Simulation summary

With HSE06 hybrid DFT, we obtain for the neutral Si vacancy in β-KSiH₃ (40-atom simulation cell) a theoretical largest E_g near the Fermi energy of 2.383 eV and a theoretical gap between the highest occupied and lowest unoccupied levels of 2.383 eV. With HSE06 hybrid DFT, we obtain for Ru substituting for Sn in Cd₂SnO₄ in Pbam (1 of 4 replaced) (remark: doubtful) a theoretical largest E_g near the Fermi energy of 1.371 eV. With HSE06 hybrid DFT, we obtain for Ba3Fe3Si2TaO14 in P321 (remark: not the ground state) a theoretical largest E_g near the Fermi energy of 3.832 eV, a theoretical gap between the highest occupied and lowest unoccupied levels of 3.832 eV and a largest local magnetic moment (spin contribution) of 4.001 μ_B. Calculations on beta-Al2TiO5 in Cmcm with DD-RSH-CAM yield a theoretical largest E_g near the Fermi energy of 6.696 eV and a theoretical gap between the highest occupied and lowest unoccupied levels of 6.696 eV. With HSE06 hybrid DFT, we obtain for a neutral native O interstitial in CaRuO₄ in I4₁ (24-atom simulation cell) a theoretical largest E_g near the Fermi energy of 1.482 eV, a theoretical gap between the highest occupied and lowest unoccupied levels of 1.482 eV, a total magnetic moment per cell of 2 μ_B and a largest local magnetic moment (spin contribution) of 0.950 μ_B. Experiment gives undoped Na2In2SiS6 (monoclinic, Cc) a band gap of 3.27 eV. With DFT (PBEsol), we obtain for Sb substituting for S (site 1 of 6) in Na₂In₂SiS₆ in Cc (1 of 24 replaced) (remark: doubtful) a theoretical largest E_g near the Fermi energy of 1.109 eV. Calculations on ordered HfS₁.₅Se₀.₅ in P3m1 with DFT (PBEsol) yield a theoretical largest E_g near the Fermi energy of 0.611 eV and a theoretical gap between the highest occupied and lowest unoccupied levels of 0.611 eV. Calculations on a neutral Li interstitial in SrPb2O2Cl2 in C2/m (28-atom cell) with r²SCAN+rVV10 yield a theoretical largest E_g near the Fermi energy of 2.605 eV and a theoretical gap between the highest occupied and lowest unoccupied levels of 0.000 eV. Calculations on the neutral Te vacancy (site 3 of 3) in ordered PbCd₃Se₂.₅Te₁.₅ in P1 (32-atom simulation cell) with mBJ yield a theoretical largest E_g near the Fermi energy of 1.641 eV and a theoretical gap between the highest occupied and lowest unoccupied levels of 1.641 eV. When undoped AgGaO2 (3-layer polytype, R-3m) is measured, the band gap is 2.5 eV (powder, diffuse reflectance). With DFT (PBEsol), we obtain for Ge substituting for Ag in 3R-AgGaO₂ (1 of 7 replaced) a theoretical largest E_g near the Fermi energy of 1.169 eV and a theoretical gap between the highest occupied and lowest unoccupied levels of 0.000 eV. With HSE06 hybrid DFT, we obtain for Ge substituting for Sn in K₂CdSn in Cmcm (1 of 8 replaced) a theoretical largest E_g near the Fermi energy of 0.312 eV and a theoretical gap between the highest occupied and lowest unoccupied levels of 0.312 eV. With MS1, we obtain for Sc substituting for Ca in a sheet of CaS2O6 (1 in 4) a theoretical largest E_g near the Fermi energy of 5.606 eV and a theoretical gap between the highest occupied and lowest unoccupied levels of 0.916 eV. With DFT (PBEsol), we obtain for K2CaMgAs2 in P-4m2 a theoretical largest E_g near the Fermi energy of 1.230 eV and a theoretical gap between the highest occupied and lowest unoccupied levels of 1.230 eV. With HSE06 hybrid DFT, we obtain for a neutral native Sr interstitial in NaSrLaBr₆ in P3 (27-atom simulation cell) a theoretical largest E_g near the Fermi energy of 4.189 eV, a theoretical gap between the highest occupied and lowest unoccupied levels of 0.844 eV, a total magnetic moment per cell of 0.000 μ_B and a largest local magnetic moment (spin contribution) of 0.004 μ_B. Calculations on the neutral In vacancy in SrInP in P3m1 (27-atom simulation cell) with r2SCAN meta-GGA yield a theoretical largest E_g near the Fermi energy of 0.984 eV and a theoretical gap between the highest occupied and lowest unoccupied levels of 0.000 eV. With r²SCAN+rVV10, we obtain for Nb substituting for Ta (site 2 of 2) in SrTa2V2O11 in Cm (1 in 4) a theoretical largest E_g near the Fermi energy of 3.062 eV and a theoretical gap between the highest occupied and lowest unoccupied levels of 3.062 eV. Calculations on a neutral Te vacancy (site 2 of 2) in Zn5S2SeTe2 in Cm (30-atom cell) with SCAN0 yield a theoretical largest E_g near the Fermi energy of 2.988 eV and a theoretical gap between the highest occupied and lowest unoccupied levels of 2.988 eV. Calculations on Pb substituting for Al (site 2 of 4) in GaAl₄BP₆ in P1 (1 of 8 replaced) with r2SCAN meta-GGA yield a theoretical largest E_g near the Fermi energy of 0.566 eV and a theoretical gap between the highest occupied and lowest unoccupied levels of 0.000 eV. In experiments on undoped SrCu2O2 (tetragonal, I41/amd), the optical gap is 3.3 eV (direct, approximate). Calculations on Ir substituting for Sr in SrCu2O2 in I41/amd (10% Ir) with r2SCAN meta-GGA yield a theoretical largest E_g near the Fermi energy of 1.157 eV and a theoretical gap between the highest occupied and lowest unoccupied levels of 0.000 eV. Experiment gives PbSe (Fm-3m) a band gap of 0.27 eV (powder, diffuse reflectance). Calculations on B1 PbSe with vdW-DF-cx yield a theoretical largest E_g near the Fermi energy of 0.346 eV and a theoretical gap between the highest occupied and lowest unoccupied levels of 0.346 eV. Calculations on the neutral Cs vacancy (8-fold site) in Cs₂PSe₅ in P1̄ (32-atom simulation cell) with DFT (PBEsol) yield a theoretical largest E_g near the Fermi energy of 1.377 eV and a theoretical gap between the highest occupied and lowest unoccupied levels of 0.000 eV. As measured, Ga0.75Al0.25N (alloy, P63mc) has a band gap of 3.95 eV (film, 106 nm, 300 K, spectroscopic ellipsometry). Calculations on the neutral Al vacancy in ordered Ga₀.₇₅Al₀.₂₅N in I4̄2m (32-atom simulation cell) with DD-RSH-CAM (remark: doubtful: the moment doesn't fit the electron count, so bands are partly filled on this k-mesh) yield a theoretical largest E_g near the Fermi energy of 1.742 eV, a theoretical gap between the highest occupied and lowest unoccupied levels of 0.000 eV, a total magnetic moment per cell of 0.500 μ_B and a largest local magnetic moment (spin contribution) of 0.103 μ_B. With HISS, we obtain for Cu₂FeSiSe₄ in Fmm2 a theoretical largest E_g near the Fermi energy of 2.619 eV, a theoretical gap between the highest occupied and lowest unoccupied levels of 2.619 eV and a largest local magnetic moment (spin contribution) of 3.639 μ_B. With MS0, we obtain for BaCu₂O₄ in I4₁/a a theoretical largest E_g near the Fermi energy of 1.233 eV and a theoretical gap between the highest occupied and lowest unoccupied levels of 1.233 eV.